First-principles data

We ran HSE06 on SrCoSeO6 (space group P312) and found that its highest spin moment of any atom is 0.518 μB.
We ran PBEsol on the neutral yttrium self-interstitial in YB (space group R-3m) (28-atom host supercell) and found that its near-Fermi-level density of states (DOS, window half-width ≈ 0.4 eV) is 0.610 states/eV per atom.
When a thin (101)-oriented layer of Sr6Sb3O2 (approximately 15 Å thick, indexed in the ordered unit cell, with S on the outermost O sites) is calculated with HSE06, the near-Fermi-level density of states (DOS, window half-width ≈ 0.2 eV) is 0.456 states/eV per atom.
When D019 WIr3(0001) (4.4 Å thick film) is calculated with r2SCAN, the near-Fermi-level density of states (DOS, window half-width ≈ 0.2 eV) is 1.129 states/eV per atom.
We ran DSH on substitutional selenium on the niobium site in fergusonite YNbO4 (sublattice concentration 1/4) and found that its calculated widest band gap in the vicinity of the Fermi level is 3.438 eV, its calculated ε(lowest unoccupied) − ε(highest occupied) is 3.438 eV, its M_tot per cell is 1 μB and its highest spin moment of any atom is 0.307 μB. In the lab, undoped YNbO4 (monoclinic fergusonite, C2/c) shows a band gap of 4.55 eV (powder, UV-vis diffuse reflectance).
When NaPoSe2 (space group I41/amd) is calculated with LDA (remark: doubtful: it includes the strain energy of another functional's geometry), the heat of formation is -0.56 eV atom⁻¹.
We ran r2SCAN on substitutional tantalum on the germanium site in chalcopyrite ZnGeAs2 (dopant: Ta, 6.25%) and found that its M_tot per cell is 1 μB and its highest spin moment of any atom is 0.513 μB.
We ran LDA on HfNbMn2 (space group P4/mmm) and found that its magnetic moment is 0.00 μ_B/atom.
When a neutral tin-on-germanium antisite (site 6 of 7) in SnGe13 (space group Imm2) (28-atom host supercell) is calculated with r2SCAN, the mean outward displacement of first-shell atoms from the defect site is 0.128 Å and the maximum host-atom displacement is 0.149 Å.
We ran r2SCAN+rVV10 on VNi6Ge6(10-11) (space group P6/mmm) (11.3 Å thick film) and found that its near-Fermi-level density of states (DOS, window half-width ≈ 0.2 eV) is 0.596 states/eV per atom, its spin polarization ratio near the Fermi energy is -30.85 % and its highest spin moment of any atom is 2.338 μB.
We ran PBEsol on substitutional nickel on the iron site in TaVFe4 (space group F-43m) (sublattice concentration 1/16) (remark: doubtful) and found that its ΔE_sub is 0.04 eV.
We ran LDA on Se substituting for Ge in thortveitite-type Sc2Ge2O7 (space group C2/m) (1 in 8) (remark: doubtful: it includes the strain energy of another functional's geometry) and found that its ΔE_sub is 3.88 eV.
When LaFAt2 (space group R3m) is calculated with r2SCAN+rVV10+SOC, the direction-averaged hole mass m_h (harmonic mean) is 0.423 m₀.
We ran HSE06 on a (001) film of Fe4Co3 (about 10 Å thick ({100} on the underlying cubic axes)) and found that its calculated bandgap energy is 0.00 eV.
When FeAg3C6N6 (space group P-31m) is calculated with HSE06, the highest spin moment of any atom is 0.984 μB.
We ran r2SCAN+SOC on Ge substituting for Bi in Sr5Bi3 (space group P63/mcm) (1 in 12) and found that its near-Fermi-level density of states (DOS, window half-width ≈ 0.4 eV) is 0.272 states/eV per atom.
When ZrIrP(10-10) (space group P-62m) (22.1 Å thick film) is calculated with HSE06, the near-Fermi-level density of states (DOS, window half-width ≈ 0.2 eV) is 0.359 states/eV per atom.
We ran HSE06 on Na3Bi(10-10) (space group P-3c1) (13.5 Å thick film) and found that its surface energy per unit area is 0.37 J/m².
We ran r2SCAN on substitutional nickel on the platinum site (site 2 of 5) in VPt12Zn3 (space group P4/mmm) (dopant: Ni, 4.17%) and found that its cell length a is 3.897 Å, its c-axis length is 15.42 Å, its ⟨d_NN⟩ (dopant site, 12-fold coordination) is 2.708 Å and its per-atom volume change ΔV/V_0 is -0.853 %.
We ran r2SCAN on Sn substituting for Ga in LiZn2GaSe4 (space group I-42m) (1 in 4) and found that its ΔE_sub is 1.76 eV.
When Co3AgCu2 (space group P3m1) is calculated with EAM (force field) (remark: without LO-TO splitting), the highest Γ-point phonon frequency is 285 cm^-1.
When rutile TiO2(110) (6.5 Å thick film) is calculated with SCAN, the calculated direct band gap is 2.748 eV. Measurements on bulk TiO2 (rutile, P42/mnm) find a smallest direct gap of 3.2 eV.
We ran PBEsol on Ba2SrSTeSe (space group Pm) and found that its heat of formation is -1.95 eV atom⁻¹.
We ran PBEsol on substitutional chromium on the germanium site in Cr3Si-type V3Ge (sublattice concentration 1/8) and found that its near-Fermi-level density of states (DOS, window half-width ≈ 0.4 eV) is 1.165 states/eV per atom.